Computed values

quartz (O2Si) [P3221, #154]; DFT-r2SCAN; mean atomic volume: 12.6 Å^3/atom [lab value: volume 12.55 Å³/atom (diffraction)]
AgSn3Te4 [P2/c, #13]; r²SCAN+rVV10; mean atomic volume: 29.4 Å^3/atom
Ir2LiOs [Imm2, #44]; DFT-r2SCAN; mean atomic volume: 13.6 Å^3/atom
BaCoF7Zn [P21/c, #14]; r²SCAN+U; mean atomic volume: 13.0 Å^3/atom
Al2Ca2O7Si [P-421m, #113]; DFT-r2SCAN; mean atomic volume: 12.3 Å^3/atom [lab value: volume 12.57 Å³/atom (diffraction)]
AlCo6La12 [Im-3, #204]; DFT-r2SCAN; mean atomic volume: 27.6 Å^3/atom
AlSSi [R-3m, #166]; r²SCAN+rVV10; mean atomic volume: 21.4 Å^3/atom
Br2GeSr3 [C2/m, #12]; DFT-r2SCAN; mean atomic volume: 34.5 Å^3/atom